Computed values

HSE06 run on K₂H₂MnOF₅ in P2₁/m, N substitutional on O, 1 in 4 (remark: not the ground state) finished: theoretical widest gap near the Fermi level = 2.611 eV, theoretical gap between filled and empty levels = 2.611 eV, net spin moment of the cell = 17 μB, largest spin moment on one atom = 3.470 μB
BEEF-vdW run on Ba2WO5 in Pnma finished: theoretical widest gap near the Fermi level = 2.944 eV, theoretical gap between filled and empty levels = 2.944 eV [experiment: band gap 3.9 eV (powder, UV-vis diffuse reflectance)]
HSE06 run on CaF2 in Pnma, neutral F vacancy (4-fold site), 24-atom cell finished: theoretical widest gap near the Fermi level = 6.564 eV, theoretical gap between filled and empty levels = 1.698 eV, net spin moment of the cell = 1 μB, largest spin moment on one atom = 0.043 μB [experiment: undoped CaF2 (Fm-3m): band gap 12.0 eV]
LAK run on Sr3Ca3As4P2 in P-62m finished: theoretical widest gap near the Fermi level = 0.733 eV, theoretical gap between filled and empty levels = 0.733 eV
HSE06 run on SrSeO₃ (strontium selenite) in Pnma finished: theoretical widest gap near the Fermi level = 5.376 eV, theoretical gap between filled and empty levels = 5.376 eV
HSE06 run on Sn₂Si₃C₂Ge₃ in C2 finished: theoretical widest gap near the Fermi level = 0.552 eV, theoretical gap between filled and empty levels = 0.552 eV
CAM-B3LYP run on ZnWO₄ (zinc tungstate) in P2/c, S substitutional on O (2-fold site), 1 in 16 (remark: doubtful: it relaxed to a cell whose proportions differ from the given one's by over 8%) finished: theoretical widest gap near the Fermi level = 6.960 eV, theoretical gap between filled and empty levels = 6.960 eV
TM run on InHS in P1̄ finished: theoretical widest gap near the Fermi level = 1.838 eV, theoretical gap between filled and empty levels = 1.838 eV
r2SCAN0 run on Li₁₄P₂N₆O₃ in P3̄, neutral N vacancy, 25-atom cell finished: theoretical widest gap near the Fermi level = 2.115 eV, theoretical gap between filled and empty levels = 1.830 eV, net spin moment of the cell = 1 μB, largest spin moment on one atom = 0.069 μB
LAK run on α-copper gallium oxide finished: theoretical widest gap near the Fermi level = 1.436 eV, theoretical gap between filled and empty levels = 1.436 eV [experiment: band gap 2.55 eV (powder, optical absorption)]
DD-r2SCANH run on Cs₂InCl₅ in I4mm, neutral Cl vacancy (1-fold site), 32-atom cell (remark: doubtful) finished: theoretical widest gap near the Fermi level = 3.539 eV
HSE06 run on NaLi₂Sb in Fm3̄m finished: theoretical widest gap near the Fermi level = 1.227 eV, theoretical gap between filled and empty levels = 1.227 eV
MS-B86bl run on Mo2STe3 in P3m1 finished: theoretical widest gap near the Fermi level = 0.318 eV, theoretical gap between filled and empty levels = 0.318 eV
HSE06+D3(BJ) run on 2H-WSe2 in P63/mmc, Si substituting for W, 1 in 8 finished: theoretical widest gap near the Fermi level = 0.624 eV, theoretical gap between filled and empty levels = 0.000 eV [experiment: undoped WSe2 (layer-type, P63/mmc): band gap 1.2 eV]
DSH run on Ga2Al3P5 in I-4m2 finished: theoretical widest gap near the Fermi level = 2.605 eV, theoretical gap between filled and empty levels = 2.605 eV
HSE06 run on Sn₄GeSi₃ in Amm2, P substitutional on Ge, 1 in 4 finished: theoretical widest gap near the Fermi level = 0.256 eV, theoretical gap between filled and empty levels = 0.000 eV
HSE06 run on Y₂Sc₃In₂N₇ in R3m finished: theoretical widest gap near the Fermi level = 1.691 eV, theoretical gap between filled and empty levels = 1.691 eV
PBE0 run on cubic indium(III) nitride finished: theoretical widest gap near the Fermi level = 1.124 eV, theoretical gap between filled and empty levels = 1.124 eV [experiment: band gap 0.61 eV (zincblende, direct)]
DD-RSH-CAM run on Zn₄Se₃Te in Amm2, neutral Zn antisite on the Te site, 32-atom cell finished: theoretical widest gap near the Fermi level = 0.830 eV, theoretical gap between filled and empty levels = 0.000 eV, net spin moment of the cell = 2 μB, largest spin moment on one atom = 0.235 μB
HSE06 run on rhombohedral LN in R3c, Ca substitutional on Nb, 1 in 8 (remark: doubtful) finished: theoretical widest gap near the Fermi level = 2.482 eV [experiment: undoped LiNbO3 (R3c): band gap 4.0 eV (approximate value)]
HSE06 run on Pb₃CdS₂Se₂ in R3̄m finished: theoretical widest gap near the Fermi level = 0.974 eV, theoretical gap between filled and empty levels = 0.974 eV
HSE06 run on Ca₂PdH₄ in I4/mmm, neutral Pd vacancy, 35-atom cell finished: theoretical widest gap near the Fermi level = 1.427 eV, theoretical gap between filled and empty levels = 1.427 eV
DD-RSH-CAM run on MgPb₂S₂Se in I4/mmm finished: theoretical widest gap near the Fermi level = 1.567 eV, theoretical gap between filled and empty levels = 1.567 eV
PBEsol+D3(BJ) run on Cu2ZnSnSe4 in I-42m, Ga substituting for Cu, 1 in 10 finished: theoretical widest gap near the Fermi level = 0.231 eV, theoretical gap between filled and empty levels = 0.000 eV [experiment: undoped Cu2ZnSnSe4 (I-4): band gap 1.0 eV]
HSE06 run on Ca2VMnO7 in Cm, neutral O vacancy (site 4 of 5), 33-atom cell finished: theoretical widest gap near the Fermi level = 2.980 eV, theoretical gap between filled and empty levels = 2.980 eV, net spin moment of the cell = 8 μB, largest spin moment on one atom = 2.471 μB
HSE06 run on thortveitite-type scandium disilicate, Ta substitutional on Sc, 1 in 6 finished: theoretical widest gap near the Fermi level = 4.486 eV, theoretical gap between filled and empty levels = 1.393 eV, net spin moment of the cell = 2 μB, largest spin moment on one atom = 1.019 μB
DSH run on K₃LaBr₆ in R3̄, Na substitutional on K (site 1 of 2), 1 in 12 finished: theoretical widest gap near the Fermi level = 7.797 eV, theoretical gap between filled and empty levels = 7.797 eV
mBEEF run on Y₂GeMoO₈ in I4̄ finished: theoretical widest gap near the Fermi level = 2.709 eV, theoretical gap between filled and empty levels = 2.709 eV
HISS run on YSc₃Al₂N₆ in P2/m, neutral Al vacancy, 24-atom cell (remark: doubtful) finished: theoretical widest gap near the Fermi level = 0.762 eV
DSH run on Al₃PAsSb in C222₁ finished: theoretical widest gap near the Fermi level = 1.891 eV, theoretical gap between filled and empty levels = 1.891 eV
TASK run on Mg₃BN₃ (magnesium boron nitride) in P4/mmm, Si substitutional on N (6-fold site), 1 in 24 finished: theoretical widest gap near the Fermi level = 0.861 eV, theoretical gap between filled and empty levels = 0.000 eV
HSE06 run on NaHgPO₄ in Cmcm, F substitutional on O (site 2 of 2), 1 in 16 (remark: doubtful) finished: theoretical widest gap near the Fermi level = 2.511 eV